* CdSe (space group No. 136): DFT (r2SCAN) theoretical E_gap 1.20 eV [lab value: CdSe (P63mc): band gap 1.8 eV (0 K)]
* TaSbO5 (space group No. 85): DFT (r2SCAN) (remark: doubtful: two programs disagree under PBEsol) signed birefringence (n_ε − n_ω) 0.018
* LuPdCuSn (space group F-43m): r²SCAN+SOC volume per atom 17.9 A^3/atom
* Ge2BiSbS5 (space group No. 8): DFT (r2SCAN) theoretical lowest direct bandgap 0.634 eV
* Rb2TlSbO4 (space group No. 44): DFT (PBEsol) volume per atom 22.1 A^3/atom
* MgPbSe2 (space group No. 164): hybrid DFT (HSE06) volume per atom 25.0 A^3/atom
* AgInI4 (space group No. 82), P = 3 GPa: DFT (r2SCAN) volume per atom 35.6 A^3/atom
* SrH2PbO2Cl2 (space group No. 8): PBEsol+D3(BJ) hole effective mass (harmonic mean over directions) 1.918 mₑ
* Sc2InGaN4 (space group No. 166): PET-OMAD-S (machine-learned potential) volume per atom 11.1 A^3/atom
* MgTl2SiS4 (space group No. 121): DFT (PBEsol) (remark: doubtful) mean high-frequency relative permittivity 7.665, n_avg (long-wavelength limit, mean over directions) 2.768
* Ti3N4 (space group No. 166): hybrid DFT (HSE06) theoretical lowest direct bandgap 0.551 eV
* CuAgSn (space group No. 166): PET-MAD-S 1.6 (machine-learned potential) ΔH_f 0.11 eV atom⁻¹
* VTaO4 (space group No. 22): N12 (remark: not the ground state) net magnetization 0.00 μB/atom
* monoclinic SiAs (space group No. 12), P = 3 GPa: PET-OMat-S+D3(BJ) (machine-learned potential) volume per atom 20.1 A^3/atom
* Ba4BiAsO8 (space group No. 65), uniaxial strain ∥ [100]: +0.75%: DFT (PBEsol) energy relative to the unstrained structure 0.348 meV per atom, σ (uniaxial, tension positive) 0.904 GPa
* Ga3Al2As4Sb (space group R3m): r²SCAN+SOC theoretical E_gap 0.16 eV
* K2CdGeS4 (space group I-4): DFT (PBEsol) ΔH_f -0.87 eV atom⁻¹
* Mg4SSe3 (space group No. 221), P = 12 GPa: PET-OMAD-S (machine-learned potential) volume per atom 17.0 A^3/atom
* Ga4AlN2As3 (space group No. 160), (0001) biaxial strain, ε = -0.5%: r²SCAN+D3(BJ) theoretical E_gap 0.00 eV
* sulvanite Cu3NbTe4: PBEsol+DMFT largest long-lived d-shell local moment in the paramagnetic state 0.056 μB, instantaneous d-shell moment (maximum over sites) 1.741 μB
* PtCu2 (space group No. 12): DFT (PBEsol) DOS near E_F (about ±0.2 eV) 0.493 states/eV per atom
* ScSn2TaO6 (space group Amm2): DFT (PBEsol) hole effective mass (harmonic mean over directions) 0.548 mₑ, shear modulus (VRH average) 42.25 GPa, VRH-averaged elastic modulus E 112.5 GPa, Poisson's ratio (Hill) 0.332, aggregate compressional wave velocity V_P 4.953 km s⁻¹
* FeB2 (space group No. 191): DFT (PBEsol) mass per unit volume 6.080 g/cm^3, ⟨d_NN⟩ 1.901 Å, lattice parameter a 3.035 Å, unit-cell edge length c 2.652 Å, avg. NN distance at the Fe site (12 neighbors) 2.198 Å [lab value: a = 3.045, c = 3.035 Å (diffraction)]
* Ba2SrPbTe3S (space group No. 6): vdW-DF-cx volume per atom 36.6 A^3/atom